Cs2KTiF6 (space group Fm-3m) | r2SCAN | average volume per atom 18.8 Å^3/atom [experiment: volume = 18.93 Å³/atom (diffraction)]
BaSrAg2Au2Sn2Se8 (space group P2), +2% (001) biaxial strain | HSE06 | theoretical minimum direct energy gap 1.069 eV | strain energy per atom 3.054 meV atom⁻¹ | direction-averaged in-plane stress σ_ip (positive for tension) 0.759 GPa